Simulation summary

GePbCSn (space group Pmm2) by DFT (r2SCAN) (remark: doubtful: it relaxed to a cell whose proportions differ from the given one's by over 8%) → average volume per atom 23.4 Å³ per atom
RhMn (space group Pm-3m) by SCAN → average volume per atom 13.8 Å³ per atom; vs experimental value: volume 14.10 Å³/atom (diffraction)